PtSeTe (space group P3m1) was studied in PBE+D3(BJ), where its mean atomic volume equals 21.7 A^3/atom.

Within GGA-PBE, RuNbO4 (space group P21/c) (remark: doubtful: it includes the strain energy of another functional's geometry) is found to have a heat of formation of -1.76 eV/atom.

Within optB88-vdW, SnSi2Ge3 (space group Imm2) (+1% uniaxial strain along [001], other dimensions held) is found to have a strain energy per atom of 0.764 meV per atom and a uniaxial stress σ (positive in tension) of 0.972 GPa.

Within GGA-PBE, HfTi2VO8 (space group Pmmm) (+1% uniaxial strain along [001]) (remark: doubtful: the average over energy may be far from the value at the Fermi level itself, and can even change the other way) is found to have a DOS near E_F (about ±0.4 eV) of 0.250 states/eV per atom.

Fe3Ni (space group P4/mmm) was studied in GGA-PBEsol, where its net magnetic moment μ equals 2.07 μ_B/atom.

WS3 (space group P4/ncc) was studied in GGA-PBE, where its mean atomic volume equals 27.8 A^3/atom.

TiNbO4 (space group P-4m2) was studied in GGA-PBE, where its heat of formation equals -2.67 eV/atom.

Cd4SSeTe2 (space group P3m1) (-0.75% biaxial strain in the (0001) plane) was studied in HSE06@PBE, where its calculated VBM–CBM gap equals 0.78 eV.

Within GGA-PBE, a two-dimensional crystal of FeI2 (+2.4% biaxial strain in its plane) is found to have a mean nearest-neighbour (NN) spacing of 2.857 Å, a vertical height h between the lowest and highest atoms of 3.155 Å, a shortest I–neighbor distance in the first coordination shell of 2.857 Å and a largest I–ligand distance in the first coordination shell of 2.857 Å.

Within rev-vdW-DF2, CrBr3 (space group R-3) (-1.5% biaxial strain in the (0001) plane) is found to have a mean atomic volume of 25.7 A^3/atom. Experimentally, unstrained CrBr3 (R-3) has a volume of 25.74 Å³/atom (diffraction).

V2TaMoO8 (space group Cmmm) (-0.75% uniaxial strain along [100]) was studied in SevenNet-l3i5 (machine-learned potential), where its mean atomic volume equals 11.4 A^3/atom.

RuWCN (space group P-6m2) was studied in GGA-PBEsol, where its mean atomic volume equals 10.0 A^3/atom.

Within r2SCAN meta-GGA, NaHSO4 (space group P21/c) (+3.6% shear strain between [100] and [010]) is found to have an effective mass of electrons of 0.55 mₑ.

Within PBE+D3(BJ), InB3N3P (space group Pmm2) (remark: without LO-TO splitting) is found to have a maximum zone-center phonon frequency (no LO-TO splitting) of 1453 1/cm.

zincite (ZnO) was studied in GGA-PBEsol, where its min. optical phonon freq. at Γ (imag. as negative) equals 88.33 1/cm.

Within PBE+D3(BJ), In3GaSe3S (space group P3m1) (-0.8% biaxial strain in the (0001) plane) is found to have an effective mass of electrons of 0.10 mₑ.

CuGaO2 (space group R3m) (+1.2% biaxial strain in the (10-10) plane) was studied in DFT-LDA, where its DOS near E_F (about ±0.2 eV) equals 0.340 states/eV per atom, its ⟨v_F⟩ equals 1.756 10⁵ m/s, its strain energy per atom equals 1.104 meV per atom and its average in-plane stress (σ_xx + σ_yy)/2 (tensile > 0) equals 1.537 GPa.

Within PET-OMat-S (machine-learned potential), Li12ReMoN8 (space group P-4m2) is found to have an elastic constant C44 of 62.81 GPa, a ν (Hill average) of 0.161, a longitudinal sound velocity v_l (polycrystalline) of 6.823 km/s, an aggregate shear-wave velocity V_S of 4.336 km/s and a θ_D^el of 660.9 K.

Within GGA-PBEsol, 4H-SiC (space group P63mc) (+2% biaxial strain in the (11-20) plane) is found to have a mean atomic volume of 10.7 A^3/atom. As measured, unstrained SiC (R3m) has a volume of 10.35 Å³/atom (diffraction).

Ti2CdSi (space group Imma) was studied in GGA-PBEsol, where its DOS near E_F (about ±0.4 eV) equals 0.835 states/eV per atom, its maximum phonon frequency at Γ (simulation cell) equals 330.3 1/cm and its configurational energy (Pmmm ordering taken as zero) equals -2.093 meV per atom.

Within PBE+U, NaCl-type NdS is found to have a net magnetic moment μ of 1.59 μ_B/atom.

Within rev-vdW-DF2, W2Ta2Se7Te (space group P3m1) is found to have a DOS near E_F (about ±0.4 eV) of 0.391 states/eV per atom.

Within r2SCAN meta-GGA, Pt2Si (space group I4/mmm) (+3.6% uniaxial strain along [100]) is found to have a DOS near E_F (about ±0.2 eV) of 0.260 states/eV per atom, a ⟨v_F⟩ of 10.18 10⁵ m/s, a strain energy per atom of 9.607 meV per atom and a uniaxial stress σ (positive in tension) of 5.771 GPa.

SnPtS4 (space group P3m1) was studied in PBE+D3(BJ), where its mean atomic volume equals 20.5 A^3/atom.

BaCuF4 (space group Cmc21) (+3% biaxial strain in the (001) plane, other dimensions held) was studied in MACE-MPA-0+D3(BJ) (machine-learned potential), where its strain energy per atom equals 8.065 meV per atom and its average in-plane stress (σ_xx + σ_yy)/2 (tensile > 0) equals 2.711 GPa.

Within GGA-PBEsol, TiSi3O8 (space group P3m1) (P3m1 order with 50% unlike pairs) is found to have a mean atomic volume of 18.7 A^3/atom.

Within GGA-PBEsol, Mg2ZnO3 (space group I4/mmm) is found to have a low-frequency dielectric constant of 13.7.

LiZnB2 (space group P-6m2) (at 6 GPa) was studied in RPBE+D3, where its mean atomic volume equals 9.9 A^3/atom.

Nb2SiC (space group P4/mmm) (+2% biaxial strain in the (001) plane) was studied in PBE+SOC, where its DOS near E_F (about ±0.2 eV) equals 0.552 states/eV per atom and its ⟨v_F⟩ equals 5.416 10⁵ m/s.

NaPdIn (space group F-43m) (at 1.5 GPa) was studied in DFT-LDA, where its DOS near E_F (about ±0.2 eV) equals 0.363 states/eV per atom and its ⟨v_F⟩ equals 8.685 10⁵ m/s.

A two-dimensional crystal of HfZrS4 (+6% biaxial strain in its plane) was studied in SevenNet-l3i5 (machine-learned potential), where its strain energy per atom equals 69.73 meV per atom and its average in-plane stress (tensile positive) equals 4.212 N/m.

TaMoO4 (space group P21/c) was studied in MACE-MPA-0 (machine-learned potential), where its VRH shear modulus G equals 104.4 GPa and its VRH-averaged elastic modulus E equals 271.4 GPa.